Calculated properties

crystal & symmetry & system & theory & remark & result & experiment \\
\hline
orthorhombic WMo₃Te₈ & Imm2 & neutral V(Te) (site 4 of 4), 24-atom cell & SCAN & - & theoretical widest band gap in the vicinity of the Fermi level 0.291 eV; theoretical E_gap (HOMO-LUMO) 0.291 eV & - \\
rhombohedral AlGaN₂ & R3̄m & neutral V(N), 28-atom cell & DFT (PBE) & - & theoretical widest band gap in the vicinity of the Fermi level 1.923 eV; theoretical E_gap (HOMO-LUMO) 0.000 eV & - \\
monoclinic In₃GaAlAs₅ & Cm & - & PBE0 & - & theoretical widest band gap in the vicinity of the Fermi level 1.361 eV; theoretical E_gap (HOMO-LUMO) 1.361 eV & - \\
monoclinic Sc₃InN₄ & C2/m & Al(In), 1 in 4 & DFT (LDA) & - & theoretical widest band gap in the vicinity of the Fermi level 0.500 eV; theoretical E_gap (HOMO-LUMO) 0.500 eV & - \\
trigonal ScInAlN₃ & P3m1 & - & hybrid DFT (HSE06) & - & theoretical widest band gap in the vicinity of the Fermi level 2.865 eV; theoretical E_gap (HOMO-LUMO) 2.865 eV & - \\
hexagonal WMoSe₄ & P6̄m2 & Cl(Se) (next to 3 Mo), 6.25% Cl & PBE0 & - & theoretical widest band gap in the vicinity of the Fermi level 0.593 eV; theoretical E_gap (HOMO-LUMO) 0.000 eV; total spin moment ms of the cell 1 Bohr magnetons; largest single-site spin moment (m_max) 0.283 Bohr magnetons & Mo0.5W0.5Se2 (monolayer, P63/mmc): optical gap 1.57 eV (monolayer, 300 K, photoluminescence) \\
tetragonal Ti₂Pt₂SiGe & P4̄m2 & neutral Pt(Ge), 24-atom cell & DFT (LDA) & - & theoretical widest band gap in the vicinity of the Fermi level 0.212 eV; theoretical E_gap (HOMO-LUMO) 0.000 eV & - \\
ceria (CeO₂) & Fm3̄m & neutral Cuᵢ, 24-atom cell & DFT (r2SCAN) & - & theoretical widest band gap in the vicinity of the Fermi level 1.312 eV; theoretical E_gap (HOMO-LUMO) 0.028 eV & undoped CeO2 (Fm-3m): band gap 3.2 eV (bulk) \\
orthorhombic InGaAl₄P₆ & C222 & neutral V(P) (next to 4 Al), 24-atom cell & HSEsol & - & theoretical widest band gap in the vicinity of the Fermi level 1.177 eV; theoretical E_gap (HOMO-LUMO) 0.000 eV & - \\
rhombohedral Al₂CS & R3m & P(C), 1 in 16 & hybrid DFT (HSE06) & - & theoretical widest band gap in the vicinity of the Fermi level 1.296 eV; theoretical E_gap (HOMO-LUMO) 0.000 eV; largest single-site spin moment (m_max) 0.009 Bohr magnetons & - \\
Ga4TeSeS2 & P3m1 & neutral Ga vacancy (site 3 of 4), 32-atom cell & PBE+D3(BJ) & doubtful: the moment doesn't fit the electron count, so bands are partly filled on this k-mesh & theoretical widest band gap in the vicinity of the Fermi level 0.547 eV; theoretical E_gap (HOMO-LUMO) 0.000 eV & - \\
hexagonal silica (SiO₂) & P6₃22 & neutral Liᵢ, 36-atom cell & DFT (PBEsol) & - & theoretical widest band gap in the vicinity of the Fermi level 5.091 eV; theoretical E_gap (HOMO-LUMO) 0.000 eV & undoped SiO2 (hexagonal, P3121): band gap 8.9 eV (direct) \\
rutile tin dioxide & P4₂/mnm & under +3% of biaxial strain in the (001) plane & HSE06@PBE & - & theoretical widest band gap in the vicinity of the Fermi level 2.695 eV; theoretical E_gap (HOMO-LUMO) 2.695 eV & unstrained SnO2 (P42/mnm): band gap 3.5 eV (approximate) \\
monoclinic WMoS₃Se & Cm & - & hybrid DFT (HSE06) & - & theoretical widest band gap in the vicinity of the Fermi level 1.333 eV; theoretical E_gap (HOMO-LUMO) 1.333 eV & - \\
tetragonal HZO (HfZrO₄) & P4̄m2 & - & HSEsol & - & theoretical widest band gap in the vicinity of the Fermi level 5.890 eV; theoretical E_gap (HOMO-LUMO) 5.890 eV & - \\
K5Cl3Br2 & C2/m & S substituting for Cl (site 2 of 2), 11.1% S & HSE06@PBE & - & theoretical widest band gap in the vicinity of the Fermi level 2.778 eV; theoretical E_gap (HOMO-LUMO) 1.960 eV; total spin moment ms of the cell 1 Bohr magnetons; largest single-site spin moment (m_max) 0.440 Bohr magnetons & - \\
rhombohedral InAlPAs & R3m & Hg(In), 1 in 7 & PBE+U & - & theoretical widest band gap in the vicinity of the Fermi level 1.127 eV; theoretical E_gap (HOMO-LUMO) 0.000 eV & - \\
cubic SnSi₃C₄ & P4̄3m & - & HSEsol & - & theoretical widest band gap in the vicinity of the Fermi level 2.449 eV; theoretical E_gap (HOMO-LUMO) 2.449 eV & - \\
tetragonal MgHgS₂ & P4̄m2 & Zn(Hg), 1 in 8 & hybrid DFT (HSE06) & - & theoretical widest band gap in the vicinity of the Fermi level 2.239 eV; theoretical E_gap (HOMO-LUMO) 2.239 eV & - \\
monoclinic Al₄P₃As & Cm & neutral V(As), 32-atom cell & DFT (PBEsol) & - & theoretical widest band gap in the vicinity of the Fermi level 0.994 eV; theoretical E_gap (HOMO-LUMO) 0.139 eV & - \\
pyrite-type zinc diselenide & - & Cl(Se), 1 in 16 & DFT (PBEsol) & - & theoretical widest band gap in the vicinity of the Fermi level 0.718 eV; theoretical E_gap (HOMO-LUMO) 0.000 eV & - \\
Sn₃S₂Se₄ & - & Fe(Sn) (next to 3 S and 3 Se) in a sheet, 1 in 9 & hybrid DFT (HSE06) & doubtful & theoretical widest band gap in the vicinity of the Fermi level 1.399 eV & - \\
rhombohedral Zr₃Si₃N₈ & R3 & O(N) (next to 3 Zr), 1 in 16 & DFT (PBE) & doubtful: the moment doesn't fit the electron count, so bands are partly filled on this k-mesh & theoretical widest band gap in the vicinity of the Fermi level 2.402 eV; theoretical E_gap (HOMO-LUMO) 0.000 eV & - \\
CaCl2-type germanium dioxide & - & under -1% of biaxial strain in the (100) plane & optB86b-vdW & - & theoretical widest band gap in the vicinity of the Fermi level 1.821 eV; theoretical E_gap (HOMO-LUMO) 1.821 eV & unstrained GeO2 (rutile, P42/mnm): optical gap 5.35 eV (direct-allowed transition) \\
trigonal Sn₂S₃Se & P3m1 & - & LAK & - & theoretical widest band gap in the vicinity of the Fermi level 1.239 eV; theoretical E_gap (HOMO-LUMO) 1.239 eV & - \\
orthorhombic Al₄As₃Sb & Pmm2 & Te(Sb), 1 in 4 & DFT (r2SCAN) & - & theoretical widest band gap in the vicinity of the Fermi level 1.224 eV; theoretical E_gap (HOMO-LUMO) 0.000 eV & - \\
ZrGe3O8 & Immm & - & HSE06@PBE & - & theoretical widest band gap in the vicinity of the Fermi level 3.371 eV; theoretical E_gap (HOMO-LUMO) 3.371 eV & - \\
GaAl3O6 & R3 & neutral Ga-on-Al antisite (site 2 of 3), 40-atom cell & DFT (PBE) & - & theoretical widest band gap in the vicinity of the Fermi level 4.355 eV; theoretical E_gap (HOMO-LUMO) 4.355 eV & GaAl3O6 (alloy, R-3c): band gap 7.88 eV (film, XPS energy-loss onset) \\
LuScSi2O7 & C2 & F substituting for O (site 4 of 4), 1 in 21 & PBEsol0 & - & theoretical widest band gap in the vicinity of the Fermi level 5.752 eV; theoretical E_gap (HOMO-LUMO) 1.080 eV; total spin moment ms of the cell 1 Bohr magnetons; largest single-site spin moment (m_max) 0.396 Bohr magnetons & - \\
wurtzite cadmium telluride & - & As(Te), 1 in 18 & DFT (r2SCAN) & - & theoretical widest band gap in the vicinity of the Fermi level 1.152 eV; theoretical E_gap (HOMO-LUMO) 0.000 eV & CdTe (P63mc): band gap 1.47 eV (film, UV-Vis absorption) \\
magnesium titanate (MgTiO₃) & - & neutral Mg(Ti) in a sheet, 30-atom cell & DFT (PBEsol) & - & theoretical widest band gap in the vicinity of the Fermi level 3.174 eV; theoretical E_gap (HOMO-LUMO) 0.110 eV & - \\
cubic LiCaIrH₆ & F4̄3m & Na(Li), 1 in 4 & HSE06@PBE & - & theoretical widest band gap in the vicinity of the Fermi level 4.675 eV; theoretical E_gap (HOMO-LUMO) 4.675 eV & - \\